We ran DFT (LDA) on SnCd<sub>4</sub>S<sub>4</sub>Se (space group R3m) and found that its calculated band gap is 0.00 eV.

When the AlCsSe<sub>2</sub> (110) surface (space group Ama2) (t<sub>film</sub> = 13.8 Å) is calculated with N12-SX, the calculated band gap is 3.37 eV.

We ran hybrid DFT (HSE06) on rock salt GaTe (space group Fm-3m) and found that its calculated band gap is 0.00 eV. Experimentally, GaTe (C2/m) has a band gap of 1.66 eV (298 K).

When a (100) film of GdVO4 (about 7 Å thick, with Se for the outermost O) is calculated with HISS, the calculated band gap is 2.01 eV.

When the (11-20) surface of HfTa2NbN4 (space group P3m1) (7.5 Å film) is calculated with DFT (r2SCAN), the calculated band gap is 0.00 eV.

When a (001) surface slab of Bi<sub>2</sub>SnBa (thickness t ≈ 9 Å (ordered-cell indices), P substitution at the outermost Bi sites) is calculated with PBEsol+D3(BJ), the calculated band gap is 0.00 eV.

We ran HISS on the (110) surface of Zr3Ag5 (space group P4/mmm) (7.1 Å film) and found that its calculated band gap is 0.00 eV.

We ran hybrid DFT (HSE06) on the NiPtFe<sub>2</sub> (10-10) surface (space group R-3m) (t<sub>film</sub> = 5.3 Å) and found that its calculated band gap is 0.00 eV.

We ran r²SCAN+D3(BJ) on AgKF<sub>5</sub> (space group C2/m) and found that its calculated band gap is 0.00 eV.

We ran rev-vdW-DF2 on the VHf<sub>4</sub>C<sub>5</sub> (001) surface (space group I4/mmm) (t<sub>film</sub> = 11.2 Å) and found that its calculated band gap is 0.00 eV.

When the GaBa (11-20) surface (space group P6<sub>3</sub>/mmc) (t<sub>film</sub> = 14.0 Å) is calculated with hybrid DFT (HSE06), the calculated band gap is 0.00 eV.

We ran mBEEF on Hg<sub>3</sub>CdSeS<sub>3</sub> (space group R3m) and found that its calculated band gap is 0.17 eV.

We ran DFT (PBEsol) on the (110) surface of CaLa5 (space group P4/mmm) (7.7 Å film) and found that its calculated band gap is 0.00 eV.

When the RbICl (100) surface (space group P-1) (t<sub>film</sub> = 9.1 Å) is calculated with DFT (r2SCAN), the calculated band gap is 2.21 eV.

When ZnAuMg<sub>6</sub> (space group I4/mmm) is calculated with OFR2, the calculated band gap is 0.00 eV.

When the NiAs-type MgSe (10-10) surface (t<sub>film</sub> = 10.0 Å) is calculated with hybrid DFT (HSE06), the calculated band gap is 2.97 eV. In experiments on bulk MgSe (zinc blende, F-43m), the band gap is 4.05 eV (300 K).

We ran DFT (PBEsol) on the (11-20) surface of KLuO2 (space group R-3m) (8.4 Å film) and found that its calculated band gap is 2.06 eV.

We ran r²SCAN+SOC on GaAu<sub>2</sub>La<sub>2</sub> (space group P4/mbm) and found that its calculated band gap is 0.00 eV.

When ZnTe (space group Pmmn) is calculated with BEEF-vdW, the calculated band gap is 1.24 eV. Experimentally, ZnTe (F-43m) has a band gap of 2.3 eV (bulk).

We ran hybrid DFT (HSE06) on ordered Ga<sub>0.2</sub>Al<sub>0.8</sub>As (space group I-4m2) and found that its calculated band gap is 2.07 eV.

We ran DFT (LDA) on the Al<sub>6</sub>Ni<sub>5</sub>Ru (010) surface (space group Cmmm) (t<sub>film</sub> = 6.1 Å) and found that its calculated band gap is 0.00 eV.

When Cd<sub>3</sub>BeTe<sub>2</sub>Se<sub>2</sub> (space group Cmm2) is calculated with hybrid DFT (HSE06), the calculated band gap is 1.77 eV.

When the ZrTe<sub>2</sub> (010) surface (space group C2/m) (t<sub>film</sub> = 3.9 Å) is calculated with r²SCAN+SOC, the calculated band gap is 0.64 eV.

We ran HISS on α-Zr<sub>2</sub>N<sub>2</sub>S and found that its calculated band gap is 1.86 eV. In the lab, Zr2N2S (P63/mmc) shows an optical gap of 2.9 eV (film, nanostructure, 99 nm, ellipsometry).